Computed values

SnGe2STe2 in Cm, (0 1 0) surface plane, d_slab = 4.2 Å
functional: HSE06@PBE
calculated minimum vertical band gap: 1.591 eV

3R-MoSe2 in R3m, sheet, 1 layer
functional: r2SCAN+rVV10
calculated minimum vertical band gap: 1.659 eV
lab value: bulk MoSe2 (P63/mmc): smallest direct gap 1.54 eV (spectroscopic ellipsometry)

Al2AsSb in P3m1, (11-20) surface plane, d_slab = 8.4 Å
functional: HSE06@PBE
calculated minimum vertical band gap: 1.898 eV

CaCl2, (111)-oriented slab, thickness of about 8 Å, with substitution of the outermost Cl by F
functional: PBE+D3
calculated minimum vertical band gap: 4.939 eV

InGaAsBi in R3m, (11-20) surface plane, d_slab = 11.0 Å
functional: HSE06+D4
calculated minimum vertical band gap: 0.851 eV

SiP in C2/m, isolated sheet, 3 ML
functional: DFT-LDA
calculated minimum vertical band gap: 1.101 eV
lab value: bulk SiP (Cmc21): band gap 1.71 eV

In2AlN3 in Cmc21, (1 0 0) surface plane, d_slab = 5.1 Å
functional: DFT-LDA
calculated minimum vertical band gap: 0.275 eV

rock-salt AgCl in Fm-3m, (0 0 1) surface plane, d_slab = 8.2 Å
functional: HSE06@PBE
calculated minimum vertical band gap: 4.088 eV
lab value: bulk AgCl (Fm-3m): smallest direct gap 5.15 eV (single crystal, direct transition at zone centre)

In2AlGaSe2Te2 in Pm, isolated sheet, 1 layer thick
functional: HSE06@PBE
calculated minimum vertical band gap: 1.850 eV

NaYF4 in R-3m, (11-20) surface plane, d_slab = 7.7 Å
functional: DFT (PBE)
calculated minimum vertical band gap: 6.117 eV

InGaAl2N4 in I-4, (1 0 0) surface plane, d_slab = 6.8 Å
functional: PBE0@PBE
calculated minimum vertical band gap: 2.108 eV

trigonal Te in P3121, (0001) surface plane, d_slab = 6.0 Å
functional: r2SCAN meta-GGA
calculated minimum vertical band gap: 1.133 eV
lab value: bulk Te (P3121): band gap 0.33 eV

Ca2PI in R-3m
functional: GLLB-SC
calculated minimum vertical band gap: 3.649 eV

InAlPSb in R3m
functional: r2SCAN+D3(BJ)
calculated minimum vertical band gap: 0.512 eV

Hg2SSe in P3m1, (11-20) surface plane, d_slab = 4.3 Å
functional: HSEsol
calculated minimum vertical band gap: 2.286 eV

alpha-quartz SiO2 in P3221, (0001) surface, 10.9 Å film
functional: LAK
calculated minimum vertical band gap: 4.474 eV
lab value: bulk SiO2 (P42/mnm): optical gap 8.75 eV (single crystal, 290 K, optical absorption threshold)

1T-SnSSe, isolated sheet, 3 ML
functional: PBE+D3(BJ)
calculated minimum vertical band gap: 1.019 eV

BiSbTe3 in C2/m, isolated sheet, 2 ML
functional: PBE0@PBE
calculated minimum vertical band gap: 1.212 eV

rutile SnO2 in P42/mnm
functional: DFT (PBEsol)
calculated minimum vertical band gap: 0.919 eV
lab value: band gap 3.5 eV (rutile)

orpiment (As2S3) in P21/c
functional: rev-vdW-DF2
calculated minimum vertical band gap: 1.786 eV
lab value: As2S3 (phase not stated): smallest direct gap 2.9 eV (single crystal, 10 K, strong direct-transition edge, optical absorption)

monoclinic AlNbO4
functional: DFT (PBE)
calculated minimum vertical band gap: 3.810 eV

α-PbO2-type GeO2
functional: HSE06@PBE
calculated minimum vertical band gap: 3.538 eV
lab value: GeO2 (rutile, P42/mnm): band gap 4.68 eV (10 K, optical absorption)

Si3H, isolated sheet, Cl-terminated in place of the outermost H
functional: DFT (PBEsol)
calculated minimum vertical band gap: 1.453 eV

InAlGa2S6 in Cm
functional: HSE06@PBE
calculated minimum vertical band gap: 2.585 eV

MgZnI4 in P2/m
functional: HSE06@PBE
calculated minimum vertical band gap: 3.288 eV

KAgSiO3 in C2/c, (0 0 1) surface plane, d_slab = 5.0 Å
functional: DFT (PBEsol)
calculated minimum vertical band gap: 2.664 eV

MgCd2Te3 in P3m1, (11-20) surface plane, d_slab = 9.3 Å
functional: RPBE
calculated minimum vertical band gap: 1.807 eV

Nb2Se3 in P21/m, (0 1 0) surface plane, d_slab = 5.2 Å
functional: DFT-LDA
calculated minimum vertical band gap: 0.289 eV

alpha-MgH2
functional: HSE06 hybrid DFT
calculated minimum vertical band gap: 5.783 eV

Cd3Se2S in Cmc21, (0 1 0) surface plane, d_slab = 3.7 Å
functional: DFT (PBEsol)
calculated minimum vertical band gap: 1.821 eV

Ge2N2O in Cmc21, (0 1 0) surface plane, d_slab = 8.7 Å
functional: PBE0@PBE
calculated minimum vertical band gap: 3.695 eV

GaAlAs2 in Pmn21, (1 0 0) surface plane, d_slab = 6.1 Å
functional: r2SCAN meta-GGA
calculated minimum vertical band gap: 0.629 eV